First-principles data

## GaBNSb (P3m1), (11-20) surface, 5.2 Å film
vdW-DF-cx results
average DOS within approximately ±0.2 eV of the Fermi level: 0.142 states/eV per atom

## tantalum niobium nitride (TaNbN) (P3m1)
PBEsol results
volume: 13.3 Å³ per atom

## strontium magnesium arsenide (SrMg2As2) (P-3m1), neutral Sr self-interstitial (Sr_i), 30-atom supercell, -3% in-plane biaxial strain, (0001)-oriented in the ordered crystal's frame
PBE results
maximum atomic displacement in the host lattice: 0.274 Å

## AlV2Re intermetallic (Fm-3m)
WC results
average DOS within approximately ±0.4 eV of the Fermi level: 1.140 states/eV per atom

## manganese iron telluride (Mn3FeTe4) (P-3m1), (10-10) surface plane, 3.5 Å thick film
PBEsol results
surface formation energy: 0.66 J m⁻²

## ordered In0.4Ga0.6N (Cm)
r2SCAN results
calculated largest Eg near the Fermi energy: 0.513 eV
calculated energy separation between the highest filled and lowest empty states: 0.513 eV
experiment: In0.4Ga0.6N (alloy, P63mc): band gap = 2.05 eV (film, optical transmission)

## Nb (Im-3m)
r2SCAN results
remark: doubtful
average DOS within approximately ±0.4 eV of the Fermi level: 1.348 states/eV per atom

## tantalum vanadium nitride (TaVN2) (P-6m2)
SevenNet-0 (machine-learned potential) results
min. optical phonon freq. at Γ (imag. as negative): 45.37 cm^-1

## HfTiN2 (P-3m1), (10-10) surface, 7.9 Å film
PBEsol results
work function Φ: 4.11 eV

## gallium indium oxide (GaInO3) (R-3), (0001) surface plane, 4.7 Å thick film
PBE0@PBE results
calculated direct band gap: 3.742 eV
experiment: bulk GaInO3 (β-Ga2O3 type, C2/m): band gap = 3.3 eV (approximate)

## chalcopyrite LiGaTe2 (I-42d)
PBEsol results
lattice parameter a: 6.319 Å
lattice constant c: 11.76 Å
mass density: 4.693 g cm⁻³
mean nearest-neighbour (NN) spacing: 2.649 Å
average distance between Ga and its 4 nearest neighbours: 2.623 Å
experiment: a = 6.338, c = 11.701 Å (chalcopyrite, 300 K, powder XRD)

## WSTe (P63mc)
optB88-vdW results
calculated direct band gap: 1.518 eV

## 2H-TaS2 (P63/mmc), sheet, 2 layers
LDA results
average DOS within approximately ±0.2 eV of the Fermi level: 0.745 states/eV per atom

## WMoSTe3 (P3m1), I substituting for S, 1 in 4
rev-vdW-DF2 results
substitutional energy: 1.22 eV

## ordered Sn0.5Ge0.5Te (Pmn21)
r2SCAN results
average DOS within approximately ±0.4 eV of the Fermi level: 0.049 states/eV per atom

## niobium hydride (NbH) (I4/mmm)
PBE results
remark: doubtful: it includes the strain energy of another functional's geometry
formation enthalpy: -0.11 eV per atom

## tantalum oxide (Ta2O5) (Cmmm), neutral vacant O site (Va_O) (site 3 of 3), 28-atom simulation cell, Ta-rich chemical potentials
vdW-DF-cx results
remark: doubtful: it includes the strain energy of another functional's geometry
defect formation energy: 2.66 eV

## lithium copper indium fluoride (LiCuIn2F8) (C2/m)
rev-vdW-DF2 results
remark: doubtful
arithmetic mean of the Voigt and Reuss shear moduli: 15.78 GPa
Young's modulus E in the Hill approximation: 42.83 GPa
ω_max(Γ) of the simulation cell: 432.5 cm^-1
Poisson's ratio (Voigt–Reuss–Hill average): 0.357
longitudinal wave velocity of the polycrystalline aggregate: 3.908 km/s
speed of sound (shear waves, polycrystal): 1.841 km/s

## lithium iron germanide (LiFe6Ge4) (R-3m)
PET-OMat-S (machine-learned potential) results
remark: not the ground state
formation enthalpy: -0.16 eV per atom

## LiAsSe2(110) slab (C2/m), 21.6 Å thick film
PBEsol results
film thickness measured between the outermost atomic centers: 19.37 Å

## Na2GeS3 (Cmc21)
rSCAN results
remark: doubtful
effective mass of electrons: 0.52 mₑ

## InBNP (P3m1)
PBE results
lattice parameter a: 3.375 Å
lattice constant c: 5.726 Å
mass density: 5.016 g cm⁻³
mean nearest-neighbour (NN) spacing: 1.828 Å
minimum nearest-neighbour distance: 1.538 Å

## tin oxide (SnO2), In at the Sn position (In_Sn) in a sheet, with 8.33% indium
PBE+D3(BJ) results
work function Φ: 8.46 eV

## potassium indium telluride (KInTe2) (I4/mcm), (101) surface plane, 5.7 Å thick film
AM05 results
electron affinity: 2.38 eV

## niobium carbide (NbC) (I4/mmm), neutral vacant Nb site (Va_Nb), biaxial ε∥ = -0.8% on (001), 32 atoms/cell
PBEsol results
average DOS within approximately ±0.4 eV of the Fermi level: 0.338 states/eV per atom

## Ge6Si (C2/m), neutral Ge antisite on the Si site (Ge_Si), 56-atom simulation cell, Si-rich chemical potentials
LDA results
remark: doubtful: it includes the strain energy of another functional's geometry
defect formation energy: -0.21 eV

## lutetium indium aluminum oxide (LuInAl2O6) (R3)
PBEsol results
effective mass of electrons: 0.36 mₑ

## Si2As2O(010) slab (Cmc21), 9.5 Å thick film
PBEsol results
work function Φ: 4.81 eV

## β-Sn3N4(0001) slab, 8.6 Å thick film
PBEsol results
E_vac − E_VBM: 5.79 eV
experiment: Sn3N4 (Fd-3m): ionisation energy = 5.9 eV (film)

## silver lead oxide (Ag5Pb2O6) (P-31m)
r2SCAN results
lattice parameter a: 5.956 Å
lattice constant c: 6.469 Å
experiment: a = 5.932, c = 6.41 Å (hexagonal layered, Kagome silver layers, powder, diffraction)

## ordered Zr0.5Ti0.5O2, (100)-oriented slab, ~10 Å thick
PBE results
E_vac − E_VBM: 6.49 eV

## hafnium cobalt nickel silicide (HfCoNiSi2) (P4/nmm), (100) surface plane, 3.7 Å thick film
PBEsol results
surface formation energy: 2.41 J m⁻²